Calculated properties

Crystal	Space group	Case	Method	Remark	Result	measured
Tl2Mg12Zn12Te13Se13	R3	(0001) surface	DFT-r2SCAN	perhaps lowered by a distortion	surface energy 0.49 J m-2	-
ZnSc3GaAl2O10	P2/m	-	DFT-r2SCAN	-	calculated VBM–CBM gap 3.54 eV	-
NiHfB₂	No. 63	compare: mixture	RPBE	-	volume calculated with the RPBE functional 10.38 Å³/atom; E_form (GGA-RPBE) -0.725 eV/atom	-
Zr2Sn	P-62m	(10-12) surface	DFT-r2SCAN	-	vacuum work function 3.93 eV	-
Ba₄As₂Se	No. 122	-	DFT-HSE06	-	calculated smallest direct gap 1.84 eV; calculated electronic band gap Eg with SOC included 1.75 eV	-
Mn₃H₁₃P₇O₁₇	No. 1	-	r²SCAN+U+rVV10	-	K0 11 GPa	-
ordered Na₀.₅Li₀.₅Hg₀.₅Zn₀.₅GaS₃	No. 5	-	DFT-HSE06	-	calculated smallest direct gap 2.67 eV; calculated electronic band gap Eg with SOC included 2.65 eV; D_calc 3.93 g/cm3; ΔE vs. competing phases 49 meV atom⁻¹	-
AlY₄LiSi₂	No. 25	-	DFT-r2SCAN	-	largest local moment 0.14 Bohr magnetons; spontaneous magnetization 0.04 T; magnitude of the spin polarisation P at the Fermi energy 24 %; energy of the lowest non-ferromagnetic order relative to the ferromagnetic state 40 meV per magnetic atom	-
Ga2(SeO4)3	R-3	(01-12) surface	HSE06, as a correction to r²SCAN+rVV10	-	HSE06-calculated ionization energy (IE) 10.48 eV; HSE06 electron affinity of the most stable surface 5.49 eV	-
K4Li3Tl2Ga3F18	Immm	-	DFT-r2SCAN	-	net magnetic moment μ 0.00 μ_B/atom	-
W₈Ta	No. 164	-	DFT-r2SCAN	-	shear modulus G 150 GPa; Young's modulus 388 GPa	-
ThNi₂O₄	No. 129	-	r²SCAN+U	-	cell volume per atom 11.7 Å³/atom	-
Zn₃BaS₄	No. 152	-	r²SCAN+rVV10	-	D_calc 4.29 g/cm3; ΔE vs. competing phases 42 meV atom⁻¹; E_coh 3.74 eV/atom	-
cubic strontium fluoride	-	-	DFT-r2SCAN	-	E_form -4.24 eV/atom	formation enthalpy = -1217 kJ/mol (298 K, experimental value from the JANAF tables)
FeMnCo₂S₄	No. 82	neutral V_S center	DFT-r2SCAN	-	vacancy-induced change in total magnetic moment 0.00 Bohr magnetons	-
NiCoMnGe	No. 216	-	DFT-r2SCAN	-	cell volume per atom 12.1 Å³/atom	-
TlHg₄K₇Te₄	No. 215	-	r²SCAN+rVV10	-	shear modulus G 9 GPa; Young's modulus 24 GPa	-
Mg₁₀C₉N₁₈Cl₂	No. 164	-	DFT-HSE06	-	calculated smallest direct gap 5.49 eV	-
Al₃AsS₃	No. 31	-	DFT-HSE06	-	calculated smallest direct gap 2.43 eV	-
PmAl3	P63/mmc	(0001) surface	DFT-r2SCAN	-	vacuum work function 3.70 eV	-
ordered In₂Se₁.₅S₁.₅	No. 109	-	r²SCAN+rVV10	-	cell volume per atom 25.9 Å³/atom	-
Al₇MgAg₈O₁₆	No. 12	(241̄) surface plane	BEEF-vdW, on RPBE's structures	-	ΔE_ads of O* (DFT, BEEF-vdW) 3.11 eV; BEEF-vdW-computed energy of adsorption for OOH 4.04 eV; oxygen adsorption energy minus OOH adsorption energy calculated with the BEEF-vdW functional -0.93 eV	-
CdTe	P6422	-	r²SCAN+rVV10	-	E_form -0.45 eV/atom	CdTe (zincblende, F-43m): formation enthalpy = -22.1 kcal/mol
TcP₂O₆	No. 15	-	DFT-r2SCAN	-	net magnetic moment μ 0.00 μ_B/atom	-